When HfNbNi2 in P4/mmm is calculated with PET-OMat-S (machine-learned potential), the volume is 15.3 Å³ per atom. When MgZn2S2Se in P3m1 (+3% biaxial strain in the (0001) plane) is calculated with vdW-DF-C09, the volume is 22.9 Å³ per atom. When InSc3O6 in Cm (+2.4% biaxial strain in the (010) plane) is calculated with DFT-PBE, the volume is 13.1 Å³ per atom. We ran PET-OMat-S (machine-learned potential) on Sn2CGe in P-4m2 (at 2 GPa) and found that its volume is 22.0 Å³ per atom. We ran DFT-PBEsol on TaNb2N3 in C2/m (at 5 GPa) and found that its volume is 10.4 Å³ per atom. We ran SevenNet-l3i5 (machine-learned potential) on HfZr6TiN8 in P2/m (-3% uniaxial strain along [010]) and found that its volume is 11.8 Å³ per atom. When MgGdPb in Pnma is calculated with PBE+U, the volume is 27.2 Å³ per atom. We ran DFT-PBEsol on In3AlN4 in C2/m (+2% uniaxial strain along [001]) and found that its volume is 11.7 Å³ per atom. We ran DFT-r2SCAN on ZrSn3Se8 in R-3m and found that its volume is 27.2 Å³ per atom. We ran DFT-PBEsol on rock-salt germanium selenide in Fm-3m and found that its volume is 21.4 Å³ per atom. Experimentally, GeSe (Pnma) has a volume of 22.91 Å³/atom (diffraction). When Ti2Mo2C3 in R3m (+2% biaxial strain in the (0001) plane) is calculated with PET-OMat-S (machine-learned potential), the volume is 11.7 Å³ per atom. We ran DFT (LDA) on CdSb in Pbca (+0.75% biaxial strain in the (001) plane) and found that its volume is 27.8 Å³ per atom. Experimentally, unstrained CdSb (Pbca) has a volume of 28.46 Å³/atom (diffraction). We ran DFT-PBE on zinc-blende GaAs in F-43m and found that its volume is 24.0 Å³ per atom. Experiment gives it a volume of 22.59 Å³/atom (diffraction). When K2TaBiO6 in P4/mmm is calculated with DFT-r2SCAN, the volume is 13.6 Å³ per atom. When IrPt2 in Immm (+2% biaxial strain in the (001) plane) is calculated with PET-OMAD-S (machine-learned potential), the volume is 15.0 Å³ per atom. When Zr2SiN4 in I-42d is calculated with DFT-PBEsol, the volume is 12.5 Å³ per atom. We ran DFT-r2SCAN on titanium nitride and found that its volume is 9.5 Å³ per atom. Measurements on it find a volume of 9.49 Å³/atom (diffraction). When ScSi2NbO8 in I-4m2 is calculated with MACE-MPA-0 (machine-learned potential), the volume is 10.8 Å³ per atom. We ran DFT-PBE on Sc4InN5 in C2/m (-1.6% biaxial strain in the (001) plane) and found that its volume is 11.6 Å³ per atom. When BaTaO3 in Pm-3m is calculated with DFT-r2SCAN, the volume is 13.8 Å³ per atom. We ran PET-OMat-S (machine-learned potential) on galena (PbS) in Fm-3m (-1% biaxial strain in the (001) plane) and found that its volume is 26.6 Å³ per atom. As measured, unstrained PbS (Fm-3m) has a volume of 26.15 Å³/atom (diffraction). We ran MEAM (force field) on Co7Ni in Pmm2 (-0.75% biaxial strain in the (001) plane) and found that its volume is 10.9 Å³ per atom. We ran DFT-PBEsol on Sc2Al2C2Ge in R3m and found that its volume is 16.2 Å³ per atom. When MgCd7Se3Te5 in Cm (+1% uniaxial strain along [010]) is calculated with DFT-PBE, the volume is 33.6 Å³ per atom.